- CaMgZn2Cd (space group I-4m2): PET-MAD-S 1.6 (machine-learned potential) (remark: without LO-TO splitting) top optical phonon 229 cm-1
- Ag4Si (space group Cmmm, No. 65): GGA-PBEsol (remark: without LO-TO splitting) top optical phonon 289 cm-1
- In2AlGaB2P6 (space group P1, No. 1): GGA-PBEsol (remark: without LO-TO splitting) top optical phonon 697 cm-1
- BaIrSiO6 (space group P312, No. 149): HSE12s (remark: without LO-TO splitting) top optical phonon 808 cm-1
- KAgAlF6 (space group C2): HSE (remark: without LO-TO splitting) top optical phonon 617 cm-1
- MgZn2Te3 (space group Imm2, No. 44): GGA-PBEsol (remark: without LO-TO splitting) top optical phonon 260 cm-1
- ScCo2Sn (space group Fm-3m, No. 225), at 20 GPa: PET-OMat-S (machine-learned potential) (remark: without LO-TO splitting) top optical phonon 308 cm-1
- ZrO2 (space group P4_2/nmc, No. 137), at 20 GPa: r²SCAN (remark: without LO-TO splitting) top optical phonon 731 cm-1; vs observed: ZrO2 (tetragonal, P42/nmc) at ambient pressure: highest zone-centre phonon 648 cm⁻¹ (powder, Raman spectroscopy)
- MgHf2Rh (space group P4mm, No. 99), at 6 GPa: r²SCAN (remark: without LO-TO splitting) top optical phonon 309 cm-1
- Sr2H4SeS3 (space group Cm), -2% uniaxial strain along [001]: PET-OMat-S+D3(BJ) (machine-learned potential) (remark: without LO-TO splitting) top optical phonon 2615 cm-1
- CaAu2Ga3 (space group P6/mmm, No. 191): PET-MAD-S 1.6 (machine-learned potential) (remark: without LO-TO splitting) top optical phonon 211 cm-1
- Ta2Li (space group P2_1/m, No. 11), at 5 GPa: CHGNet 0.3.0 (machine-learned potential) (remark: doubtful: it relaxed to a cell whose proportions differ from the given one's by over 8%; without LO-TO splitting) top optical phonon 406 cm-1
- ZrMo2O8 (space group C2/m), +1.12% shear strain between [100] and [010]: HSE06+D3(BJ) (remark: without LO-TO splitting) top optical phonon 1045 cm-1
- GaAl2N3 (space group P6_3mc, No. 186), under biaxial strain of -0.5% in the (0001) plane: r²SCAN (remark: without LO-TO splitting) top optical phonon 872 cm-1
- TaSe2 (space group R-3m, No. 166), -2.25% strain along the [11-20] axis, no transverse cell relaxation: rVV10 (remark: without LO-TO splitting) top optical phonon 256 cm-1
- Zr2TaN3 (space group Immm): r²SCAN (remark: without LO-TO splitting) top optical phonon 540 cm-1